Computed values

Task: estimate the DFT-PBEsol result for FeIr<sub>2</sub>Al<sub>3</sub> (space group #123) (remark: without LO-TO splitting).
Answer: highest zone-center phonon 424 cm-1

Task: estimate the SevenNet-l3i5 (machine-learned potential) result for Au<sub>2</sub>PbSb (space group #123) (remark: without LO-TO splitting).
Answer: highest zone-center phonon 97 cm-1

Q: What does PET-MAD-S 1.6 (machine-learned potential) give for Pb<sub>5</sub>CdSe<sub>3</sub>S<sub>3</sub> (space group #123) (remark: without LO-TO splitting)?
A: The highest zone-center phonon is 199 cm-1.

Q: What does DFT (r2SCAN) give for LaHfP<sub>2</sub> (space group #166) (remark: without LO-TO splitting)?
A: The highest zone-center phonon is 341 cm-1.

Q: What does PET-OMAD-S (machine-learned potential) give for Y<sub>5</sub>SiS<sub>4</sub> (space group #87) (remark: without LO-TO splitting)?
A: The highest zone-center phonon is 338 cm-1.

Task: estimate the EAM (force field) result for Mo4Cu3 (space group Fmmm) (remark: doubtful: it relaxed to a cell whose proportions differ from the given one's by over 8%; without LO-TO splitting).
Answer: highest zone-center phonon 260 cm-1

Task: estimate the PET-OMat-S (machine-learned potential) result for BaSrMg<sub>5</sub>Cu<sub>5</sub> (space group #47) (remark: without LO-TO splitting).
Answer: highest zone-center phonon 296 cm-1

Task: estimate the BEEF-vdW result for LaY2O4I (space group P4/mmm) (remark: without LO-TO splitting).
Answer: highest zone-center phonon 504 cm-1

Task: estimate the hybrid DFT (HSE06) result for Zr<sub>2</sub>CoSi<sub>3</sub> (space group #194) (remark: without LO-TO splitting).
Answer: highest zone-center phonon 444 cm-1

Q: What does DFT (LDA) give for CO<sub>2</sub> (space group #136) (at 0.5 GPa) (remark: without LO-TO splitting)?
A: The highest zone-center phonon is 2389 cm-1.
When CO2 (alpha-CO2 (cubic), Pa-3) is measured, the highest zone-centre phonon is 2344 cm⁻¹ (film, 65 K, infrared transmission spectroscopy).

Task: estimate the DFT (r2SCAN) result for SrAgGe3 (space group I4mm) (remark: without LO-TO splitting).
Answer: highest zone-center phonon 207 cm-1

Q: What does CHGNet 0.3.0 (machine-learned potential) give for Os<sub>2</sub>PO<sub>5</sub> (space group #141) (remark: without LO-TO splitting)?
A: The highest zone-center phonon is 822 cm-1.

Q: What does PET-OMat-S (machine-learned potential) give for CoAgAl5 (space group R3m) (remark: without LO-TO splitting)?
A: The highest zone-center phonon is 352 cm-1.

Task: estimate the PET-MAD-S 1.6 (machine-learned potential) result for Bi3Te2S2 (space group C2/m) (remark: doubtful: it relaxed to a cell whose proportions differ from the given one's by over 8%; without LO-TO splitting).
Answer: highest zone-center phonon 239 cm-1

Task: estimate the SevenNet-0 (machine-learned potential) result for Mn<sub>3</sub>PtNi<sub>4</sub> (space group #139) (remark: doubtful: it relaxed to a cell whose proportions differ from the given one's by over 8%; without LO-TO splitting).
Answer: highest zone-center phonon 262 cm-1

Q: What does DFT-PBEsol give for SiGe<sub>3</sub> (space group #115) (remark: without LO-TO splitting)?
A: The highest zone-center phonon is 392 cm-1.

Q: What does SevenNet-l3i5 (machine-learned potential) give for BaIn<sub>2</sub>B<sub>2</sub>O<sub>7</sub> (space group #63) (remark: without LO-TO splitting)?
A: The highest zone-center phonon is 1281 cm-1.

Q: What does DFT-PBEsol give for Ni<sub>2</sub>InCuSn<sub>4</sub> (space group #164) (remark: without LO-TO splitting)?
A: The highest zone-center phonon is 234 cm-1.

Q: What does DFT (r2SCAN) give for GaSb (remark: without LO-TO splitting)?
A: The highest zone-center phonon is 224 cm-1.
Experimentally, GaSb (F-43m) has a highest zone-centre phonon of 226 cm⁻¹ (by Raman scattering, on a bulk sample).

Q: What does PET-OMat-S (machine-learned potential) give for Mo3Rh (space group Pm-3n) (remark: without LO-TO splitting)?
A: The highest zone-center phonon is 259 cm-1.

Q: What does DFT-PBEsol give for HfRuFeGe (space group F-43m) (remark: without LO-TO splitting)?
A: The highest zone-center phonon is 250 cm-1.

Q: What does DFT-PBEsol give for MnSi2 (space group P4/mmm) (remark: without LO-TO splitting)?
A: The highest zone-center phonon is 473 cm-1.

Q: What does MACE-MPA-0 (machine-learned potential) give for NbCo<sub>2</sub>Pb (space group #225) (remark: without LO-TO splitting)?
A: The highest zone-center phonon is 161 cm-1.

Q: What does PET-MAD-S 1.6 (machine-learned potential) give for Al4N2PSb (space group Amm2) (remark: doubtful: it relaxed to a cell whose proportions differ from the given one's by over 8%; without LO-TO splitting)?
A: The highest zone-center phonon is 593 cm-1.

Q: What does PET-OMat-S (machine-learned potential) give for Na<sub>2</sub>AuBi<sub>3</sub>ZrS<sub>8</sub> (space group #12) (remark: without LO-TO splitting)?
A: The highest zone-center phonon is 290 cm-1.

Q: What does DFT (r2SCAN) give for Ba<sub>2</sub>TlVO<sub>6</sub> (space group #148) (remark: doubtful; without LO-TO splitting)?
A: The highest zone-center phonon is 749 cm-1.

Q: What does hybrid DFT (HSE06) give for Hf<sub>5</sub>Ga<sub>4</sub> (space group #193) (remark: without LO-TO splitting)?
A: The highest zone-center phonon is 237 cm-1.

Q: What does PET-OMat-S (machine-learned potential) give for Lu<sub>4</sub>Te<sub>3</sub>S<sub>4</sub> (space group #12) (remark: without LO-TO splitting)?
A: The highest zone-center phonon is 316 cm-1.

Task: estimate the DFT-PBEsol result for Cr<sub>3</sub>Ru<sub>4</sub>Zn (space group #166) (remark: without LO-TO splitting).
Answer: highest zone-center phonon 253 cm-1

Task: estimate the DFT-PBEsol result for NiCu4Ag2In2 (space group C2/m) (remark: without LO-TO splitting).
Answer: highest zone-center phonon 210 cm-1

Q: What does MACE-MPA-0 (machine-learned potential) give for Co3Ag2Cu2 (space group Cm) (remark: without LO-TO splitting)?
A: The highest zone-center phonon is 221 cm-1.

Task: estimate the hybrid DFT (HSE06) result for LiNi<sub>2</sub>Al (space group #123) (remark: without LO-TO splitting).
Answer: highest zone-center phonon 471 cm-1